crystal, symmetry, system, method, remark, result, lab value
Li5TaO5, C2/m, "neutral Ta interstitial, 33-atom cell", r2SCAN, -, theoretical widest gap near the Fermi level 1.712 eV; theoretical gap between filled and empty levels 0.186 eV, -
monoclinic GeSi₂N₄, Pm, "Al_Si center (site 4 of 4), 1-in-8 replacement", PBE, -, substitution energy 1.11 eV, -
rhombohedral Au₂In₃Sb, R3m, "Zn_In center (site 1 of 3), 1-in-12 replacement", PBEsol, -, lattice constant a 4.611 Å; lattice constant c 23.04 Å; mean distance from the doped site to its 10 nearest neighbours 3.059 Å; change in volume per atom -1.491 %, -
orthorhombic K₂Pd₃Te₄, Fddd, -, MACE-MPA-0 (machine-learned potential), -, elastic Debye temperature 95.71 K, -
(100)-oriented tetragonal ordered Hf₀.₅Zr₀.₅Se₂ surface, I-4m2, film thickness 10.5 Å, HSE06, -, ionization potential 6.24 eV, -
HPbOBr, Pnma, "(100) surface, 10.9 Å film", r2SCAN, -, ionization potential 6.81 eV, -
C, Ia-3, -, PBEsol, -, theoretical smallest direct gap 2.276 eV, C (diamond): smallest direct gap 7.3 eV (E0' transition)
orthorhombic WMoIrCo₅, Amm2, -, vdW-DF-cx, -, density of states within about 0.4 eV of the Fermi level 0.920 states/eV per atom; spin polarisation near the Fermi level -1.11 %; largest spin moment on one atom 0.508 μB, -
rhombohedral GeBiSbSe₄, R3m, "atomically thin sheet, 1-layer", rev-vdW-DF2, doubtful: the gap is so narrow that the bands may be crossed or inverted, theoretical band gap 0.05 eV, -
hexagonal Ta₂NbC₃, P-6m2, "Va_Ta (q = 0) center (site 1 of 3), periodic cell with 36 atoms", r2SCAN, -, density of states within about 0.4 eV of the Fermi level 0.295 states/eV per atom, -
trigonal SiSSe, P3m1, "atomically thin sheet, 1-layer", PBE+D3(BJ), doubtful, ionization potential 5.90 eV, -
hexagonal RbAg₄In₆, P-6m2, "Hg_Ag center (9-fold site), Hg doping level: 25%", LDA, -, density of states within about 0.4 eV of the Fermi level 0.357 states/eV per atom, -
trigonal Pt₃TeSe₅, P3m1, -, LDA, -, density of states within about 0.4 eV of the Fermi level 0.285 states/eV per atom, -
orthorhombic ordered AgCuZn₀.₇₅Cd₀.₂₅, Pmm2, -, PET-OMAD-S (machine-learned potential), -, volume 15.4 Å³ per atom, -
Au, Fm-3m, "(110) surface, 22.9 Å film", EAM (force field), -, surface energy 0.67 J/m², Au (Fm-3m): mean surface energy 1.4 J/m² (solid-vapor)
B20-type manganese monogermanide, -, -, PBEsol, -, net moment 1.00 μB per atom, "saturation moment per atom 1 μB (cubic B20 (FeSi type), ceramic, high-field magnetisation)"
Cd2In2AlGaO8, R3m, -, PBEsol, -, bulk modulus 159 GPa, -
trigonal ordered W₀.₅Mo₀.₅S₁.₂₅Se₀.₇₅, P3m1, "Va_W (q = 0) center (next to 6 S), 36-site supercell, all Δμ = 0 relative to the elemental phases", rVV10, -, defect formation energy 4.84 eV, -
SrNb3O6, R3m, "Y substituting for Sr, 1 in 7", vdW-DF-C09, -, density of states within about 0.4 eV of the Fermi level 0.437 states/eV per atom, -
InGa2AlO6, R3, -, SevenNet-l3i5 (machine-learned potential), -, volume 10.5 Å³ per atom, -
germanium selenide, -, atomically thin sheet, PBEsol, -, electron affinity 3.50 eV, -
(110)-oriented chalcopyrite BeSiAs₂ surface, -, film thickness 15.1 Å, LAK, -, electron affinity 4.64 eV, -
TaMo2SbN2, P4mm, -, PBEsol, -, energy of formation -0.16 eV per atom, -
(10-10)-oriented 2H-aluminum phosphide surface, -, film thickness 16.7 Å, PBEsol, -, theoretical band gap 1.71 eV, bulk AlP (F-43m): band gap 2.4 eV (300 K)
Ni₂ZnGa, -, "(110)-cut slab, ~8 Å thick, outermost Ga replaced by In", LDA, -, work function 4.50 eV, -
L12 Pt₃Fe, Pm-3m, "Va_Pt (q = 0) center, supercell size: 32 atoms, chemical potential limit: Fe-rich", PBEsol, -, defect formation energy 1.42 eV, -
(010)-oriented orthorhombic CrWB₂ surface, Amm2, film thickness 6.1 Å, PBE, doubtful, work function 4.65 eV, -
beta-Si3N4, P63/m, "(0001) surface, 7.3 Å film", r2SCAN, -, electron affinity 3.71 eV, Si3N4 (amorphous): electron affinity 2 eV
monoclinic Ge₇Si₅, Cm, -, GFN1-xTB (tight binding), -, shear modulus (Hill average) 38.23 GPa; Young's modulus (Hill average) 98.04 GPa; Poisson's ratio (Hill average) 0.282; Vickers hardness (empirical estimate) 5.772 GPa, -
monoclinic Sn₂Sb₂Se₅, Cm, -, PBE, -, shortest distance between two atoms 2.696 Å, -
orthorhombic CsPbIClBr, Pmmm, -, SCAN, doubtful: it includes the strain energy of another functional's geometry, energy of mixing from CsPbCl2Br and CsPbI2Br in the P4/mmm structure 6.93 meV/atom, -
monoclinic Sc₃InGa₂N₆, C2/m, -, PBEsol, -, bulk modulus 209 GPa, -